{"compound": "ordered ZrSnS3.5Se0.5", "space_group": "Cm", "system": "neutral point defect Sn_i, 24-atom cell, from the pure elements", "method": "r²SCAN", "defect formation energy [eV]": -0.26}
{"compound": "ordered ScTa0.5Nb0.5O4", "space_group": "P2", "method": "SevenNet-l3i5 (machine-learned potential)", "shear modulus (Hill average) [GPa]": 63.95, "Young's modulus (Hill average) [GPa]": 170.4, "highest zone-centre vibration of the computed cell [cm⁻¹]": 793.5, "Poisson's ratio (Hill average)": 0.332, "longitudinal speed of sound in a polycrystal [km/s]": 6.711, "transverse speed of sound in a polycrystal [km/s]": 3.364}
{"compound": "Na3BiO4", "space_group": "P2/c", "system": "Ge substituting for Bi, 1 in 4", "method": "LDA", "calculated widest gap near the Fermi level [eV]": 1.907, "calculated gap between filled and empty levels [eV]": 0.340, "experiment": "undoped Na3BiO4 (monoclinic, P2/c): band gap 2.61 eV (powder)"}
{"compound": "InTe", "system": "Cd substituting for In in a sheet, 1 in 18", "method": "HSEsol", "remark": "doubtful", "ionization energy [eV]": 5.56}
{"compound": "anatase HfO2", "system": "(001) surface, 10.5 Å film", "method": "PBE", "remark": "doubtful: it includes the strain energy of another functional's geometry", "surface energy [J/m2]": 1.21}
{"compound": "manganese boride MnB2", "space_group": "P6/mmm", "system": "point defect Hf_Mn, 1 in 8", "method": "LAK", "remark": "doubtful: it includes the strain energy of another functional's geometry", "substitution energy [eV]": -1.33}
{"compound": "gallium niobium silicide GaNbSi2", "space_group": "P21", "method": "PBEsol", "lattice constant a [Å]": 4.745, "lattice constant b [Å]": 5.082, "lattice constant c [Å]": 5.013, "density [g/cm³]": 6.044, "mean distance to the nearest neighbour [Å]": 2.561, "β of the conventional cell [°]": 95.96}
{"compound": "ordered CdSe0.8Te0.2", "space_group": "I-4m2", "system": "(100) surface, 4.5 Å film", "method": "revPBE", "remark": "doubtful: it includes the strain energy of another functional's geometry", "surface energy [J/m2]": 0.13}
{"compound": "AuZnGa intermetallic", "space_group": "P-62m", "system": "(10-10) surface, 18.8 Å film", "method": "r²SCAN", "calculated band gap [eV]": 0.00}
{"compound": "InGaNAs", "space_group": "P3m1", "system": "(11-20) surface, 5.6 Å film", "method": "RPBE+D3", "remark": "doubtful: it includes the strain energy of another functional's geometry", "surface energy [J/m2]": 0.33}
{"compound": "ordered W0.6Mo0.4", "space_group": "C2/m", "system": "(100) surface, 19.5 Å film", "method": "PBEsol", "density of states within about 0.2 eV of the Fermi level [states/eV per atom]": 0.688}
{"compound": "TaPbS2", "space_group": "P63/mmc", "system": "(11-20) surface, 6.8 Å film", "method": "r2SCAN+SOC", "remark": "doubtful: it includes the strain energy of another functional's geometry", "surface energy [J/m2]": 1.02}
{"compound": "Al5P3N2", "space_group": "R3m", "system": "(11-20) surface, 5.4 Å film", "method": "PBEsol", "ionization energy [eV]": 5.18}
{"compound": "Rh2CdPb3", "space_group": "Fmm2", "method": "MACE-MPA-0 (machine-learned potential)", "remark": "without LO-TO splitting", "top optical phonon [cm-1]": 137}
{"compound": "In2GaP2Sb", "space_group": "P3m1", "system": "(11-20) surface, 6.4 Å film", "method": "PBEsol", "electron affinity [eV]": 4.48}
{"compound": "SnSSe", "space_group": "P3m1", "system": "sheet, 4 layers", "method": "LDA", "cleavage energy [J/m2]": 0.18}